Computed values

* GdZnPO (space group R-3m): r²SCAN largest atomic moment 6.85 μB, magnetisation 0.00 T, lead of parallel spins over the best other order -5 meV per magnetic atom
* NaAlSe2 (space group I-42d): HSE06 computed least direct gap 3.69 eV, density 3.25 g/cm³
* B₂Be₂O₅ (space group Ccc2): r²SCAN net magnetic moment 0.00 μB per atom
* Bi2B2O3Te3 (space group R32): r2SCAN+rVV10 shear modulus 14 GPa, Young's modulus 37 GPa
* CuF₇V (space group P2₁/m): r2SCAN+U density 3.25 g/cm³, energy above competing phases 45 meV/atom
* CoF₆Fe₂ (space group P4₂/mnm): r2SCAN+U volume 12.1 Å³ per atom
* Br₆HfK₂ (space group P2₁/c): r²SCAN volume 33.9 Å³ per atom
* BaNNa (space group P4/nmm): r²SCAN computed band gap 0.09 eV
* TlFeO2 (space group Ima2): r2SCAN+U+rVV10 largest atomic moment 3.69 μB, magnetisation 0.00 T, lead of parallel spins over the best other order -307 meV per magnetic atom
* ordered Cd₀.₅Zn₀.₅Cl₂ (space group I-4): r2SCAN+rVV10 volume 26.2 Å³ per atom
* AuPtS₂Tl (space group Pnma): HSE06 computed band gap 0.79 eV
* Ba₄O₈SnZr (space group Cmmm): r²SCAN density 6.32 g/cm³, energy above competing phases -7 meV/atom, cohesive energy 5.85 eV/atom
* Cl₄HgLi₂ (space group I-4): r2SCAN+rVV10 volume 23.8 Å³ per atom
* Br₂S (space group Aea2): r2SCAN+D4 volume 32.8 Å³ per atom
* K2CrMnAs2 (space group Pccm): r²SCAN density 3.74 g/cm³, cohesive energy 2.90 eV/atom, states at Fermi level 0.39 per eV per atom
* BaNd₂O₅Zn (space group I4/mcm): G0W0@r2SCAN (remark: 4f levels left out) least direct gap by G0W0 from r2SCAN 5.33 eV, excess of the least direct gap over the band gap by G0W0 from r2SCAN 0.16 eV
* Cl₃Zr (space group P-1): r2SCAN+rVV10 density 3.43 g/cm³, energy above competing phases 34 meV/atom, cohesive energy 4.56 eV/atom [experiment: Cl3Zr (phase not stated): density = 3.05 g/cm³]
* LiMn2Se2S (space group Cmc21): r²SCAN density 3.66 g/cm³, energy above competing phases 94 meV/atom, states at Fermi level 0.37 per eV per atom
* orthorhombic BeSiN2 (space group Pna21): r²SCAN volume 8.3 Å³ per atom [experiment: volume = 8.36 Å³/atom (diffraction)]
* NaPF6 (space group Fm-3m): r²SCAN net magnetic moment 0.00 μB per atom
* CuHfKS₃ (space group Cmcm), gap: HSE06, wavelength: 589, thickness: 500: r2SCAN with independent particles and HSE06's gap, at long wavelengths long-wave refractive index by independent particles 2.54, long-wave birefringence by independent particles 0.359
* Ag₂HgS₂ (space group C2/m): an optimally tuned hybrid (PBE-based) tuned share of exact exchange at short range 24.9 %, spread of the Wannier function that it's tuned on 2.81 Å²
* ZrCu4Zn (space group F-43m): r²SCAN computed band gap 0.00 eV
* MgSO₄·4H₂O (space group P1): r2SCAN+rVV10 formation energy -1.44 eV per atom [experiment: MgSO4(H2O)4 (P21/c): formation enthalpy = -2495.3 kJ/mol (298 K)]
* AgBr₂FeO (space group P2₁/c), transition: Néel: r2SCAN+U+rVV10 fit to orders, mean field mean-field Néel temperature by the fit to orders 686 K
* Bi₂InPd₂ (space group I4/mmm): r²SCAN net magnetic moment 0.00 μB per atom
* F₄K₂OTc (space group P4/mmm): r²SCAN density 3.25 g/cm³, cohesive energy 4.40 eV/atom
* O₂RbTl (space group R-3m): AFQMC on cohesion (with the RPA's size correction) cohesive energy by AFQMC 3.33 eV per atom, share of the cohesive energy that comes from correlation 63 %
* FeNaO₃ (space group R-3): PBEsol formation energy -1.40 eV per atom
* NbRuV₂ (space group Fm-3m): r²SCAN formation energy -0.25 eV per atom
* BaS₂Zn (space group Pnma): HSE06 computed least direct gap 2.87 eV
* TiVCl6 (space group Pnn2): PBE volume 24.6 Å³ per atom